{"formula": "Sr3In2SnGe", "sg": "Imm2", "xc": "HSE", "mean atomic volume [Å³ per atom]": 32.6}
{"formula": "CaZrH6", "sg": "Fm-3m", "xc": "GGA-PBEsol", "mean atomic volume [Å³ per atom]": 17.7}
{"formula": "ordered Sc0.4In0.4Ga0.2N", "sg": "R3m", "xc": "PET-OMAD-S+D3(BJ) (machine-learned potential)", "mean atomic volume [Å³ per atom]": 11.1}
{"formula": "cubic zirconium(IV) oxide", "xc": "rVV10", "mean atomic volume [Å³ per atom]": 11.4, "lab value": "volume = 10.99 Å³/atom (diffraction)"}
{"formula": "AuInPd2", "sg": "Pmm2", "xc": "HSE", "mean atomic volume [Å³ per atom]": 17.0}
{"formula": "Ca3NF3", "sg": "Pm-3m", "xc": "LDA", "mean atomic volume [Å³ per atom]": 14.7}
{"formula": "LiHg2AlSe4", "sg": "I-4", "case": "+1% biaxial strain in the (110) plane", "xc": "GGA-PBEsol", "mean atomic volume [Å³ per atom]": 25.8}
{"formula": "AgMo3", "sg": "Immm", "xc": "SG4", "mean atomic volume [Å³ per atom]": 15.7}
{"formula": "ordered K0.5Na0.5AgSe", "sg": "P-3m1", "xc": "r²SCAN", "mean atomic volume [Å³ per atom]": 24.5}
{"formula": "Tl2TeCl2Br4", "sg": "I4/m", "xc": "HSE", "mean atomic volume [Å³ per atom]": 33.8}
{"formula": "Cd4Hg2S3Se2Te", "sg": "Cm", "xc": "SevenNet-0 (machine-learned potential)", "mean atomic volume [Å³ per atom]": 29.3}
{"formula": "Ga3N2Sb", "sg": "Cmc21", "xc": "PET-MAD-S 1.6 (machine-learned potential)", "mean atomic volume [Å³ per atom]": 15.6}
{"formula": "NbPt3Ru6Ta2", "sg": "C2/m", "case": "at a pressure of 6 GPa", "xc": "HSE", "mean atomic volume [Å³ per atom]": 14.3}
{"formula": "ordered AlP0.25As0.25Sb0.5", "sg": "P-4m2", "xc": "HSE", "mean atomic volume [Å³ per atom]": 25.3}
{"formula": "AgAl2Co4Cu", "sg": "Cmmm", "case": "biaxial ε∥ = +4.5%, (001) plane", "xc": "HSE", "remark": "doubtful: the run may have ended in a false, metastable or unconverged electronic or spin state", "mean atomic volume [Å³ per atom]": 13.6}
{"formula": "Mg3OSn", "sg": "Pm-3m", "xc": "B1WC", "mean atomic volume [Å³ per atom]": 16.1}
{"formula": "Ir2TaTi3", "sg": "Cmmm", "xc": "r²SCAN+rVV10+SOC", "mean atomic volume [Å³ per atom]": 15.3}
{"formula": "Ta8CoSi3", "sg": "P422", "xc": "HSE", "mean atomic volume [Å³ per atom]": 15.9}
{"formula": "Rh3Sn2Y", "sg": "P6mm", "xc": "r²SCAN", "mean atomic volume [Å³ per atom]": 19.6}
{"formula": "YZrAs", "sg": "P4/nmm", "xc": "PET-MAD-S 1.6 (machine-learned potential)", "mean atomic volume [Å³ per atom]": 22.4}
{"formula": "caesium hexafluoroosmate(V)", "sg": "R-3m", "xc": "HSE", "mean atomic volume [Å³ per atom]": 19.9}
{"formula": "PbAg2Se2", "sg": "P-3m1", "xc": "r²SCAN", "mean atomic volume [Å³ per atom]": 24.6}
{"formula": "GeW", "sg": "P213", "case": "under uniaxial strain of -1.5% in the [111] direction", "xc": "GGA-PBEsol", "mean atomic volume [Å³ per atom]": 15.1}
{"formula": "B4VZr2", "sg": "Immm", "case": "biaxial ε∥ = +2.4%, (001) plane", "xc": "GGA-PBEsol", "mean atomic volume [Å³ per atom]": 11.1}